Compound, Symmetry, Case, Theory, Remark, Computed electronic band gap [eV], expt.
chalcopyrite magnesium silicon nitride, -, -3.6% (001) biaxial strain, GGA-PBEsol, -, 3.3, "unstrained MgSiN2 (wurtzite-type superstructure, orthorhombic, Pna21): band gap 5.6 eV (powder, X-ray absorption and emission spectroscopy)"
ordered NiSi₀.₇₅Ge₀.₂₅, Pm, -1.5% (010) biaxial strain, RPBE, -, 0.0, -
PtTa₄C₄Sn, P3m1, -, LAK, -, 0.0, -
ZrWTe₈, P422, "+2.4% strain along [110], no Poisson relaxation", LDA, -, 0.0, -
W₃S₄Se₂, -, "nanosheet, +2.4% in-plane biaxial strain", GFN1-xTB (tight binding), -, 1.6, -
Na2TiCl6, Fm-3m, -, HSE06, -, 3.3, -
CsCl-type iron monoaluminide, -, uniaxial [001] strain of +2%, RPBE, -, 0.0, "unstrained FeAl (Pm-3m): band gap 0 eV (metallic, no gap)"
Si₆GeC₅, P31m, uniaxial [112̄0] strain of -3%, LAK, -, 1.7, -
Nb2Zr2TiN5, R-3m, -, rev-vdW-DF2, -, 0.0, -
Hf₃S₄Se₂, P3̄m1, +1% (0001) biaxial strain, PBE+D3(BJ), -, 0.2, -
BaYMn2O5, P4/mmm, -1.2% uniaxial strain along [001], BLYP, not the ground state, 0.0, -
MgCuP, Pnma, +3% [100]/[001] shear strain, HSE06, -, 0.5, -